Calculated properties

HSE06+D3(BJ) predicts that Br2CaI4Th (C2, No. 5) has a volume of 39.4 Å³ per atom. hybrid DFT (HSE06) gives Al2GaN4Y (Pmm2, No. 25) (in the unit cell of ScGaAl2N4) a calculated band gap of 2.86 eV. AFQMC gives HKS (R3m, No. 160) a cohesive energy of 3.004 eV/atom. hybrid DFT (HSE06) predicts that Be2TeO (P-4m2) has a calculated band gap of 0.00 eV. HSE06+D3(BJ) gives Hf2ZrPtSe7Te (Pm) (remark: doubtful: it includes the strain energy of another functional's geometry) a formation energy of -1.14 eV per atom. DFT (r2SCAN) gives Ge2HfV2Zr (P4mm, No. 99) a volume of 16.6 Å³ per atom. As measured, unstrained MgO6Ta2 (P42/mnm) has a band gap of 4.28 eV (absorption edge in optical transmission). DD-RSH-CAM predicts that MgO6Ta2 (P42/mnm, No. 136) (+0.8% uniaxial deformation along [110]) has a calculated band gap of 5.51 eV. DFT (r2SCAN) gives AcAlLi2SSe2Te (P1, No. 1) a mean distance from Te to its 3 nearest neighbours of 2.722 Å. DFT-PBEsol gives BiBrI5InK2 (P1, No. 1) a calculated band gap of 1.05 eV. Measurements on O2Si (P3121) find a volume of 12.58 Å³/atom (diffraction). optB88-vdW predicts that O2Si (P21/c, No. 14) has a volume of 13.5 Å³ per atom. DFT (r2SCAN) gives GaIn2Ir2Pd (I4mm, No. 107) a formation energy of -0.33 eV per atom. DFT (r2SCAN) gives CuIr (I41/amd, No. 141) a density of states within about 0.2 eV of the Fermi level of 0.867 states/eV per atom, a mean Fermi velocity of 3.125 10⁵ m/s, a Drude plasma energy (mean over directions) of 4.758 eV, a Drude plasma energy (in the basal plane) of 5.033 eV, a Drude plasma energy (along c) of 4.155 eV and a resistivity times mean free path, ρλ (mean over directions) of 9.152 10⁻¹⁶ Ω m². hybrid DFT (HSE06) predicts that Ta5W (P-1, No. 2) has a density of states within about 0.4 eV of the Fermi level of 0.900 states/eV per atom. When AlF5K2 (P4/mmm) is measured, a = 5.97, c = 3.7 Å (Cs2MnF5 structure type, tetragonal, powder). When AlF5K2 (AlF5K2-2, orthorhombic Pbcn) is measured, the density is 2.959 g/cm³ (single crystal, 293 K, X-ray density, single-crystal X-ray diffraction). DFT (r2SCAN) predicts that AlF5K2 (P4/mmm, No. 123) has a lattice constant a of 5.901 Å, a lattice constant c of 3.690 Å, a density of 2.587 g/cm³ and a mean distance to the nearest neighbour of 2.048 Å. DFT-PBEsol gives NbTi (Cmmm, No. 65) a volume of 16.8 Å³ per atom. DFT-PBEsol gives Al2Co3 (R-3m, No. 166) a density of states within about 0.2 eV of the Fermi level of 1.087 states/eV per atom, a spin polarisation near the Fermi level of -67.63 %, a shear modulus (Hill average) of 47.56 GPa, a Young's modulus (Hill average) of 129.4 GPa, an elastic constant C11 of 262.5 GPa and an elastic constant C12 of 160.7 GPa. PBEsol+U predicts that BeCuAuSiSe4 (I-4) has a mean electron effective mass of 0.09 electron masses. DFT (r2SCAN) predicts that AsS4Sc4 (I4/m, No. 87) has a resistivity from phonons at 300 K (in the basal plane) of 38.47 μΩ cm, a resistivity from phonons at 300 K (along c) of 33.95 μΩ cm, an electron-phonon coupling constant λ of 0.253 and an electrons' mean free path at 300 K of 8.469 nm. MACE-MPA-0 (machine-learned potential) predicts that CrTa5 (P4/mmm, No. 123) has a lowest optical phonon at the zone centre (negative if imaginary) of 54.15 cm⁻¹. DFT (LDA) gives Al4NbRu5 (P4/mmm, No. 123) (remark: doubtful: it includes the strain energy of another functional's geometry) a formation energy of -0.58 eV per atom. r²SCAN+D3(BJ) predicts that wurtzite-derived N2SiZn (-0.5% (001) biaxial strain) has a volume of 10.1 Å³ per atom. HSE12s gives BCo (P63/mmc, No. 194) a density of states within about 0.2 eV of the Fermi level of 0.131 states/eV per atom. vdW-DF2 gives hcp Fe (+2.25% shear deformation between [0001] and [1-100]) (remark: without LO-TO splitting) a highest zone-center phonon frequency of 299 cm⁻¹. DD-RSH-CAM predicts that AgGaTe3Zn (Cm, No. 8) has a calculated band gap of 1.07 eV. DFT-PBEsol gives HgPb4S5 (R-3m, No. 166) a mean electron effective mass of 0.17 electron masses. DFT (LDA) gives RuTi2Zn (P4/mmm, No. 123) a formation energy of -0.48 eV per atom. DFT-PBEsol gives N2Nb3P2Ta (Cm, No. 8) a highest zone-centre vibration of the computed cell of 504.1 cm⁻¹ and an energy of mixing from TaNb3P4 and TaNb3N4 in the Cm structure of 253.7 meV/atom. DFT-PBEsol predicts that SiGeN2O (P1) (-0.75% biaxial strain in the (001) plane) has a lowest optical phonon at the zone centre (negative if imaginary) of 142.5 cm⁻¹. WC predicts that C2GeSnY6 (Fm-3m, No. 225) has a formation energy of -0.68 eV per atom. hybrid DFT (HSE06) predicts that Cd2InSrZn (C2, No. 5) has a calculated band gap of 0.00 eV. MACE-MPA-0 (machine-learned potential) predicts that Ca2Se3Sn (P-3m1, No. 164) has a formation energy of -1.48 eV per atom. DFT-PBEsol predicts that Cd4Mg3S5Se2 (R3m, No. 160) has a volume of 24.8 Å³ per atom.